Task: estimate the MS1 result for Ag$_4$Co (Ibam, no. 72) (uniaxial [100] strain of -0.75%).
Answer: net magnetic moment μ 0.4 μB/atom

Task: estimate the HISS result for Sr$_2$PtCd$_3$Ga$_4$ (P-4m2, no. 115) (lattice parameters set to Sr$_2$PtZn$_3$Ga$_4$ values).
Answer: mean density of states in a window of roughly ±0.2 eV centred on E$_F$ 0.326 states/eV per atom

Task: estimate the r²SCAN+D3(BJ) result for HgBrI (Cmc21).
Answer: atomic volume 37 Å³ per atom

Q: What does TPSS give for Mg$_2$CoSn (P6$_3$/mmc, no. 194) (remark: doubtful: it includes the strain energy of another functional's geometry)?
A: The E$_f$ is -0.1 eV/atom.

Q: What does PET-MAD-S 1.6 (machine-learned potential) give for wurtzite magnesium telluride?
A: The bulk modulus is 35 GPa.

Q: What does rev-vdW-DF2 give for TaNb2ReS8 (P-6m2)?
A: The E$_f$ is -1.0 eV/atom.

Task: estimate the DFT-LDA result for ZrFe2Ge (Fm-3m).
Answer: E$_f$ -0.5 eV/atom

Q: What does PET-OMat-S (machine-learned potential) give for Pd$_3$Ni$_7$ (C2/m, no. 12)?
A: The bulk modulus is 189 GPa.

Task: estimate the DFT-LDA result for β-NiMn ((001) plane strained biaxially by +1%).
Answer: mean density of states in a window of roughly ±0.2 eV centred on E$_F$ 0.942 states/eV per atom, Fermi-surface average of v$_F$ 3.032 10⁵ m/s, spin polarization around the Fermi energy -40.11 %, max. atomic spin moment m$_s$ 3.280 Bohr magnetons, E$_{MCA}$ (positive: easy axis, negative: easy plane) 0.032 meV/atom and uniaxial magnetocrystalline anisotropy constant K$_u$ (positive for easy axis) 0.446 MJ/m³

Q: What does GGA-PBEsol give for ZrIr$_2$Si$_2$ (I4/mmm, no. 139)?
A: The mean density of states in a window of roughly ±0.2 eV centred on E$_F$ is 0.346 states/eV per atom, the VRH shear modulus G is 111.3 GPa, the E$_{VRH}$ is 287.2 GPa, the elastic modulus C$_{11}$ is 376.4 GPa, the elastic modulus C$_{12}$ is 165.2 GPa and the elastic modulus C$_{13}$ is 141.7 GPa.

Q: What does r²SCAN give for Rb$_2$TeO$_4$ (rubidium tellurate) (I4/mmm, no. 139)?
A: The computed energy band gap is 1.8 eV.

Q: What does rev-vdW-DF2 give for Ta (Pm-3n)?
A: The atomic volume is 18 Å³ per atom.
Experiment gives Ta (P-421m) a volume of 18.41 Å³/atom (diffraction).

Q: What does HISS give for Ru7Si2O12 (C2/c) (remark: doubtful)?
A: The computed min. direct gap is 0.516 eV.

Q: What does GGA-PBEsol give for RaIrPdSe$_6$ (P-6m2, no. 187)?
A: The E$_f$ is -0.4 eV/atom.

Task: estimate the EAM (force field) result for Ni$_7$Pt$_2$ (P-31m, no. 162) (remark: without LO-TO splitting).
Answer: maximum zone-center phonon frequency (no LO-TO splitting) 288 cm^-1

Task: estimate the HSE result for Zr5AlC2 (P-6m2).
Answer: mean density of states in a window of roughly ±0.2 eV centred on E$_F$ 0.258 states/eV per atom

Q: What does GGA-PBEsol give for wurtzite manganese monotelluride (P6$_3$mc, no. 186) ((10-10) plane strained biaxially by -2%) (remark: not the ground state)?
A: The mean density of states in a window of roughly ±0.2 eV centred on E$_F$ is 0.661 states/eV per atom, the Fermi-surface average of v$_F$ is 1.438 10⁵ m/s, the spin polarization around the Fermi energy is -68.25 %, the max. atomic spin moment m$_s$ is 4.267 Bohr magnetons, the ΔE vs. the undeformed cell is 3.795 meV/atom and the mean biaxial stress (tension positive) is -0.895 GPa.
When unstrained MnTe (P63/mmc) is measured, the ordered moment is 4.35 μB (single crystal, for Mn, single-crystal neutron diffraction at 90 K).

Q: What does r²SCAN give for ordered CsPt$_2$Se$_{0.5}$S$_{2.5}$ (Cm, no. 8)?
A: The E$_f$ is -0.8 eV/atom.

Q: What does MS-PBEl give for HfWVTe6 (P3m1)?
A: The mean density of states in a window of roughly ±0.2 eV centred on E$_F$ is 0.424 states/eV per atom, the spin polarization around the Fermi energy is 33.58 % and the max. atomic spin moment m$_s$ is 1.614 Bohr magnetons.

Q: What does HSE12s give for ZrS$_2$ (zirconium disulphide) (P6$_3$mc, no. 186)?
A: The computed min. direct gap is 2.469 eV and the directional harmonic mean hole mass ⟨1/m$_h$*⟩⁻¹ is 0.816 mₑ.

Q: What does MACE-MPA-0+D3(BJ) (machine-learned potential) give for C20H17ClN2O4 (P1) (at 4 GPa)?
A: The atomic volume is 9 Å³ per atom.
As measured, C20H17ClN2O4 (P1) at ambient pressure has a volume of 10.29 Å³/atom (296 K, diffraction).

Q: What does PET-OMat-S (machine-learned potential) give for ZrNi$_7$ (P-6m2, no. 187)?
A: The bulk modulus is 182 GPa.

Q: What does GGA-PBEsol give for SnCd$_2$S$_2$Se (I4mm, no. 107)?
A: The atomic volume is 22 Å³ per atom.

Q: What does GGA-PBEsol give for PbCuF$_4$ (C2/m, no. 12)?
A: The atomic volume is 15 Å³ per atom.

Q: What does DFT-LDA give for Mn2Au10AlIn (I4/mmm) (spins ferromagnetic)?
A: The net magnetic moment μ is 0.6 μB/atom.

Q: What does GGA-PBEsol give for AgAlSiTe$_2$Se$_2$ (C2, no. 5) (C2 ordering, 33% unlike pairs)?
A: The total energy minus that of the C2 configuration in which 100% of pairs are unlike is 26.77 meV/atom.

Q: What does MACE-MPA-0 (machine-learned potential) give for TlNa2AgO2 (I4/mmm)?
A: The frequency of the lowest Γ-point optical mode (negative values denote imaginary frequencies) is -53.16 cm^-1.

Q: What does PET-OMAD-S (machine-learned potential) give for elemental silicon-III (uniaxial [110] strain of +3%)?
A: The ΔE vs. the undeformed cell is 4.875 meV/atom and the uniaxial stress (tension positive) is 2.989 GPa.

Task: estimate the PET-MAD-S 1.6 (machine-learned potential) result for Zr4NbCN4 (R3m) (+3.6% biaxial strain in the (0001) plane).
Answer: atomic volume 13 Å³ per atom

Task: estimate the GGA-PBEsol result for SbSc$_3$S$_4$Te$_2$ (Cm, no. 8).
Answer: atomic volume 31 Å³ per atom

Q: What does rVV10 give for ZrTeFI (R3m)?
A: The elastic modulus C$_{13}$ is 13.71 GPa, the elastic modulus C$_{33}$ is 40.45 GPa, the elastic modulus C$_{44}$ is 8.88 GPa and the ν (Hill average) is 0.311.

Task: estimate the rSCAN result for Ag3AlGa2S6 (P31c).
Answer: computed energy band gap 1.5 eV